DFT results

r2SCAN+rVV10 gives hexagonal AgMnCl$_3$ [P6$_3$22, hexagonal] a maximum atomic magnetic moment μ$_{max}$ of 4.41 μ_B, a saturation magnetization of 0.00 T and a ferromagnetic stabilization energy relative to the lowest competing magnetic order of -35.2 meV per magnetic atom.
r²SCAN gives As<sub>2</sub>KSbZn<sub>4</sub> [P4/mmm] an atomic volume of 23.2 Å³/atom.
r2SCAN+rVV10 predicts that tetragonal Ta$_{11}$W$_3$Pt$_2$Se$_2$ [P4mm, tetragonal] has a calculated density of 16.28 g cm⁻³, an energy relative to the most stable decomposition products of 61 meV per atom, an atomization energy per atom of 7.83 eV/atom and a D(E$_F$) of 0.60 per eV per atom.
r²SCAN predicts that orthorhombic GdMnC$_2$ [Amm2, orthorhombic] has an atomic volume of 13.1 Å³/atom.
r²SCAN predicts that monoclinic CuScW$_2$O$_8$ [C2/m, monoclinic] has a ΔH$_f$ of -2.37 eV/atom.
r2SCAN+U predicts that monoclinic LiZnFeV$_2$O$_8$ [Cm, monoclinic] has a computed minimum vertical gap between the valence and conduction bands of 2.50 eV.
PBE gives tetragonal copper niobium sulfide [P$\bar{4}$2m, tetragonal] an atomic volume of 19.5 Å³/atom. In the lab, Cu3NbS4 (P-43m) shows a volume of 20.80 Å³/atom (294 K, diffraction).
r2SCAN linear response, mean field gives tetragonal calcium copper oxychloride [I4/mmm, tetragonal] a linear-response MFA antiferromagnetic transition temperature T_N of 462 K.
HSE06+D3 gives CaCl2-type platinum dioxide an atomic volume of 10.4 Å³/atom.
r2SCAN+U predicts that rhombohedral NiMn$_3$O$_8$ [R$\bar{3}$m, rhombohedral] has a ΔH$_f$ of -1.49 eV/atom.
HSE06 predicts that tetragonal arsenic pentafluoride [I4/m, tetragonal] has a computed band gap of 6.72 eV.
optB86b-vdW gives rhombohedral Hg$_8$IBr [R3m, rhombohedral] an atomic volume of 29.7 Å³/atom.
r2SCAN+rVV10 gives tetragonal ThSeS [P4/nmm, tetragonal] a computed band gap of 0.96 eV.
r2SCANh predicts that CsKMnFe4O9 [Cmcm] has a maximum atomic magnetic moment μ$_{max}$ of 3.96 μ_B, a saturation magnetization of 0.00 T and a ferromagnetic stabilization energy relative to the lowest competing magnetic order of -204 meV per magnetic atom.
r2SCAN+U predicts that orthorhombic SrCaMn$_2$O$_6$ [Pmn2$_1$, orthorhombic] has a calculated density of 5.19 g cm⁻³ and an energy relative to the most stable decomposition products of 42 meV per atom.
r2SCAN+rVV10 predicts that monoclinic NaAlP$_8$ [C2, monoclinic] has a calculated density of 2.57 g cm⁻³, an energy relative to the most stable decomposition products of 166 meV per atom and an atomization energy per atom of 3.46 eV/atom.